r2SCAN with spin–orbit coupling gives C17H16N2 (No. 80) a bandgap (r2SCAN, SOC included) of 3.42 eV. r2SCAN with spin–orbit coupling predicts that Bi2YbCaK2 (No. 115) has a bandgap (r2SCAN, SOC included) of 0.00 eV. r2SCAN with spin–orbit coupling gives Na2Si3O7 (No. 15) a bandgap (r2SCAN, SOC included) of 5.74 eV. r2SCAN with spin–orbit coupling gives SrAl2O4 (C2) a bandgap (r2SCAN, SOC included) of 4.87 eV. When SrAl2O4 (P21) is measured, the band gap is 6.5 eV. r2SCAN with spin–orbit coupling predicts that Au2RbFr (No. 38) has a bandgap (r2SCAN, SOC included) of 0.07 eV. r2SCAN with spin–orbit coupling predicts that C5H4O2N2 (No. 4) has a bandgap (r2SCAN, SOC included) of 3.10 eV. r2SCAN with spin–orbit coupling predicts that Rb2TiIBr5 (I4mm) has a bandgap (r2SCAN, SOC included) of 1.09 eV. r2SCAN with spin–orbit coupling gives Ag3InHfTe4 (P-43m) a bandgap (r2SCAN, SOC included) of 1.67 eV. r2SCAN with spin–orbit coupling gives ZnAg2SrF6 (No. 14) a bandgap (r2SCAN, SOC included) of 2.33 eV. r2SCAN with spin–orbit coupling gives RbAgS2O8 (No. 12) a bandgap (r2SCAN, SOC included) of 0.81 eV. r2SCAN with spin–orbit coupling gives In2BaAs2 (No. 10) a bandgap (r2SCAN, SOC included) of 0.49 eV. r2SCAN with spin–orbit coupling predicts that AgScS2 (C2/m) has a bandgap (r2SCAN, SOC included) of 1.32 eV. r2SCAN with spin–orbit coupling predicts that C12H12N6O4 (No. 2) has a bandgap (r2SCAN, SOC included) of 3.19 eV. r2SCAN with spin–orbit coupling gives Mg2KRbP2 (No. 99) a bandgap (r2SCAN, SOC included) of 2.20 eV. r2SCAN with spin–orbit coupling predicts that Sr4GeP4 (No. 218) has a bandgap (r2SCAN, SOC included) of 1.32 eV. r2SCAN with spin–orbit coupling gives TeSe3O (No. 1) a bandgap (r2SCAN, SOC included) of 1.25 eV. r2SCAN with spin–orbit coupling gives GeAsP (P1) a bandgap (r2SCAN, SOC included) of 0.40 eV. r2SCAN with spin–orbit coupling gives SrSiP2 (No. 15) a bandgap (r2SCAN, SOC included) of 1.15 eV. r2SCAN with spin–orbit coupling predicts that MgAgLiCl4 (No. 74) has a bandgap (r2SCAN, SOC included) of 3.80 eV. r2SCAN with spin–orbit coupling predicts that AgNO3 phase II has a bandgap (r2SCAN, SOC included) of 2.38 eV. r2SCAN with spin–orbit coupling gives LiRb2BO3 (No. 5) a bandgap (r2SCAN, SOC included) of 4.24 eV. r2SCAN with spin–orbit coupling predicts that C5H4NBr3 (C2/m) has a bandgap (r2SCAN, SOC included) of 2.41 eV. r2SCAN with spin–orbit coupling gives MoBi2O6 (No. 121) a bandgap (r2SCAN, SOC included) of 2.60 eV. Experiment gives MoBi2O6 (Pca21) a band gap of 2.8 eV. r2SCAN with spin–orbit coupling gives YKP4O12 (No. 4) a bandgap (r2SCAN, SOC included) of 6.25 eV. r2SCAN with spin–orbit coupling gives PdPoBr2 (No. 11) a bandgap (r2SCAN, SOC included) of 0.56 eV. r2SCAN with spin–orbit coupling gives C14H13ClO4 (No. 2) a bandgap (r2SCAN, SOC included) of 2.97 eV. r2SCAN with spin–orbit coupling gives SnZrSrBaO6 (No. 216) a bandgap (r2SCAN, SOC included) of 5.04 eV. r2SCAN with spin–orbit coupling predicts that LaCaRbBr6 (No. 163) has a bandgap (r2SCAN, SOC included) of 4.37 eV. r2SCAN with spin–orbit coupling gives Li2HP3O9 (P1) a bandgap (r2SCAN, SOC included) of 6.63 eV. r2SCAN with spin–orbit coupling predicts that SnGaCaH (No. 156) has a bandgap (r2SCAN, SOC included) of 0.35 eV. r2SCAN with spin–orbit coupling gives MoNbRbO6 (No. 143) a bandgap (r2SCAN, SOC included) of 3.55 eV. r2SCAN with spin–orbit coupling predicts that Ga3Rb (No. 119) has a bandgap (r2SCAN, SOC included) of 0.43 eV.